According to HISS+SOC, InBiS3 [Cmc21, orthorhombic] has a computed VBM–CBM gap of 1.84 eV. Experimentally, InBiS3 (Pnma) has a band gap of 1.3 eV (film, 500 nm, optical absorption).
At the HSE06+D3 level, AlNaP2Se3S3 [P1, triclinic] shows a softest optical mode frequency at q = 0 (negative if unstable) of 69.67 cm⁻¹.
According to SevenNet-l3i5 (machine-learned potential), Al4Co4Si3Ge [I4mm, tetragonal] has an E_f of -0.48 eV atom⁻¹.
According to TPSSh, hexagonal delafossite CuYO2 has a computed min. direct gap of 3.783 eV.
According to MACE-MPA-0 (machine-learned potential), AuK2Cs2Cl3 [P4/mmm, tetragonal] has an atomic volume of 40.0 Å3/atom.
According to PET-OMat-S (machine-learned potential), ZrHfMg2N4 [P2/m, monoclinic] (remark: without LO-TO splitting) has a highest optical phonon frequency at Γ of 642 cm⁻¹.
At the WC level, Ti4Ga3Si5 [Cm] shows an electronic DOS in a window of about ±0.4 eV centered on the Fermi energy of 0.441 states/eV per atom.
At the optB88-vdW level, Sb2Al3N5 [I-4m2, tetragonal] (pressure: 3 GPa) shows an electronic DOS in a window of about ±0.2 eV centered on the Fermi energy of 0.205 states/eV per atom.
At the DFT-r2SCAN level, Hg3S2Se [R3m, rhombohedral] shows an E_f of -0.23 eV atom⁻¹.
According to PBEsol+DMFT, Nb2Ag [C2/m] has a largest persistent d-electron local moment in the paramagnet of 0.119 μ_B, a max. d-shell μ_inst of 1.748 μ_B and an effective mass enhancement of 1.105.
At the r2SCAN+D3(BJ)-ATM level, AlGa2InO6 [R-3, rhombohedral] (+0.75% equibiaxial strain in (0001)) shows a softest optical mode frequency at q = 0 (negative if unstable) of 117.3 cm⁻¹, a mean electronic dielectric constant ε_∞ of 3.755, an isotropically averaged refractive index n(λ → ∞) of 1.938 and an optical birefringence (extraordinary minus ordinary) of -0.162.
At the r2SCAN+D3(BJ) level, thortveitite-type indium pyrosilicate (uniaxial [001] strain of -2%) shows a strain-induced change in total energy of 2.282 meV per atom and a σ_uniaxial (tensile > 0) of -3.012 GPa.
According to DFT-r2SCAN, Ag2Te2Se [C2/m, monoclinic] has a softest optical mode frequency at q = 0 (negative if unstable) of 42.50 cm⁻¹.
According to DFT-PBEsol, RuWTiC [P-6m2, hexagonal] has a softest optical mode frequency at q = 0 (negative if unstable) of 55.97 cm⁻¹, a ρ_ph(300 K) in the ab plane of 24.51 μΩ·cm, a phonon-limited resistivity along the c axis at 300 K of 105.9 μΩ·cm, an electron-phonon coupling parameter of 0.493 and a 300 K electron mean free path of 4.218 nm.
At the DFT-HSE06 level, TaNb5S6 [P-31m] shows a softest optical mode frequency at q = 0 (negative if unstable) of 95.33 cm⁻¹.
According to vdW-DF-cx, In4NSbAs2 [Pm] has an atomic volume of 26.6 Å3/atom.
At the DFT-HSE06 level, AuNiMg2 [Fm-3m, cubic] (using the Mg2NiCu cell parameters) shows an electronic DOS in a window of about ±0.2 eV centered on the Fermi energy of 0.299 states/eV per atom and a highest spin magnetic moment among all atomic sites of 0.000 μ_B.
At the DFT-r2SCAN level, AlInCdSe3Te [P1, triclinic] shows an atomic volume of 29.3 Å3/atom.
According to DFT-PBEsol, SrGeP2 [I-42d, tetragonal] (remark: doubtful) has an ε_s of 19.6.
At the DFT-PBEsol level, Bi2O2S (bismuth oxysulphide) [P-3m1, trigonal] (+2% equibiaxial strain in (0001)) shows an atomic volume of 18.6 Å3/atom.
At the PBEsol+D3(BJ) level, GeAs (germanium monoarsenide) [C2/m, monoclinic] shows a computed VBM–CBM gap of 0.00 eV. Measurements on GeAs (monoclinic layered, C2/m) find a band gap of 0.8 eV (single crystal, 77 K, scanning tunnelling spectroscopy).
At the DFT-HSE06 level, anatase hafnium(IV) oxide shows a computed min. direct gap of 6.345 eV. As measured, HfO2 (phase not stated) has a smallest direct gap of 5.9 eV.
At the DFT (LDA) level, IrCdRbBr6 [P312, trigonal] shows an E_f of -1.06 eV atom⁻¹.
At the SG4 level, CdHgZn2Te4 [P-42m] shows an electron effective mass of 0.04 m₀.